Computed values

DFT-PBEsol run on NiFe3N (Pm-3m), +0.75% [110] uniaxial strain finished: volume = 10 Å³/atom
PET-OMat-S (machine-learned potential) run on hcp Sc finished: volume = 25 Å³/atom; vs experiment: volume = 24.97 Å³/atom (diffraction)
MACE-MPA-0 (machine-learned potential) run on SnGe7 (P-43m) finished: volume = 25 Å³/atom
PBE+D3(BJ) run on Bi2S3 (R-3m) finished: volume = 25 Å³/atom; vs experiment: Bi2S3 (Pnma): volume = 25.11 Å³/atom (diffraction)